{"formula": "WMoSe2Te2", "sg": "Pm", "xc": "rev-vdW-DF2", "lattice parameter a [Å]": 6.079, "lattice parameter b [Å]": 3.399, "unit cell dimension c [Å]": 13.60, "β (conventional cell) [°]": 91.35}
{"formula": "YAlSi", "sg": "Cmcm", "measured": "a = 3.995, b = 10.298, c = 5.708 Å (powder XRD refinement, on the paper's own axes)", "xc": "DFT (PBE)", "lattice parameter a [Å]": 4.006, "lattice parameter b [Å]": 10.31, "unit cell dimension c [Å]": 5.717, "calculated density [g/cm³]": 4.049, "mean distance to the closest neighbouring atom [Å]": 2.750, "minimum nearest-neighbour distance [Å]": 2.664}
{"formula": "MgAu2SiS4", "sg": "Pmn2_1", "xc": "PBE+D3(BJ)", "lattice parameter a [Å]": 7.587, "lattice parameter b [Å]": 6.910, "unit cell dimension c [Å]": 6.352, "calculated density [g/cm³]": 5.730, "mean distance to the closest neighbouring atom [Å]": 2.231, "average layer-to-layer distance [Å]": 6.910}
{"formula": "monoclinic Nb6C5", "sg": "C2/m", "measured": "a = 5.447, b = 9.435, c = 5.447 Å (diffraction, on the paper's own axes)", "xc": "DFT (PBE)", "lattice parameter a [Å]": 5.493, "lattice parameter b [Å]": 9.492, "unit cell dimension c [Å]": 5.482, "calculated density [g/cm³]": 7.619, "mean distance to the closest neighbouring atom [Å]": 2.147, "β (conventional cell) [°]": 109.7}
{"formula": "LaTeCl", "sg": "Pnma", "measured": "a = 7.952, b = 4.508, c = 9.404 Å (X-ray diffraction, on the paper's own axes)", "xc": "DFT (PBEsol)", "lattice parameter a [Å]": 7.881, "lattice parameter b [Å]": 4.464, "unit cell dimension c [Å]": 9.296}
{"formula": "Zr2InC MAX phase", "case": "Cd substituting for In, 1/8 substitution", "xc": "DFT (PBEsol)", "lattice parameter a [Å]": 3.328, "unit cell dimension c [Å]": 14.95, "mean distance between the dopant and its 12 nearest neighbours [Å]": 3.241, "relative variation of the volume per atom [%]": -0.001}
{"formula": "spinel Ge2SiN4", "xc": "DFT (PBEsol)", "lattice parameter a [Å]": 8.072}
{"formula": "Al4TeSe2S", "sg": "P3m1", "case": "Zn substituting for Al (site 4 of 4), ε_biaxial = +0.75%, strain plane (0001) in the ordered-cell basis, doping level 1/16", "xc": "PBE+D3(BJ)", "lattice parameter a [Å]": 3.799, "unit cell dimension c [Å]": 15.86, "mean distance between the dopant and its 4 nearest neighbours [Å]": 2.482, "relative variation of the volume per atom [%]": -2.265}
{"formula": "In3Ga2AlAs6", "sg": "Cm", "xc": "DFT (PBE)", "lattice parameter a [Å]": 15.63, "lattice parameter b [Å]": 4.202, "unit cell dimension c [Å]": 10.06}
{"formula": "rock-salt LiCl", "sg": "Fm-3m", "measured": "a = 5.15 Å (rock salt)", "xc": "DFT (PBEsol)", "lattice parameter a [Å]": 5.062}
{"formula": "BiInSe3", "case": "Ca substituting for In in a sheet, in-plane εxx = εyy = -0.8%, 1/7 substitution", "xc": "DFT (PBE)", "lattice parameter a [Å]": 4.068, "z_max − z_min of the atomic positions [Å]": 6.897, "mean distance between the dopant and its 6 nearest neighbours [Å]": 2.951, "per-atom area change ΔA/A0 [%]": 0.000}
{"formula": "Cd3SSeTe", "sg": "Imm2", "xc": "DFT (PBE)", "lattice parameter a [Å]": 4.427, "lattice parameter b [Å]": 4.429, "unit cell dimension c [Å]": 18.64, "calculated density [g/cm³]": 5.232, "mean distance to the closest neighbouring atom [Å]": 2.671, "minimum nearest-neighbour distance [Å]": 2.604}
{"formula": "ZnSnSb2", "sg": "I-42d", "case": "Ge substituting for Sb, 1 in 16", "xc": "r2SCAN meta-GGA", "remark": "doubtful: the k-mesh, or the interpolation on it, may be too coarse", "lattice parameter a [Å]": 6.321, "unit cell dimension c [Å]": 12.47}
{"formula": "VCoAg", "sg": "Imm2", "xc": "DFT (PBE)", "remark": "doubtful", "lattice parameter a [Å]": 2.967, "lattice parameter b [Å]": 3.117, "unit cell dimension c [Å]": 9.049, "calculated density [g/cm³]": 8.641, "mean distance to the closest neighbouring atom [Å]": 2.504, "minimum nearest-neighbour distance [Å]": 2.381}
{"formula": "Mo4S3Se2Te3", "sg": "P3m1", "xc": "PBE+D3(BJ)", "lattice parameter a [Å]": 3.302, "unit cell dimension c [Å]": 25.65}
{"formula": "ZrW6", "sg": "Fmmm", "xc": "r2SCAN meta-GGA", "lattice parameter a [Å]": 3.187, "lattice parameter b [Å]": 4.559, "unit cell dimension c [Å]": 32.04, "calculated density [g/cm³]": 17.04, "mean distance to the closest neighbouring atom [Å]": 2.729, "average distance between Zr and its 8 nearest neighbours [Å]": 2.865}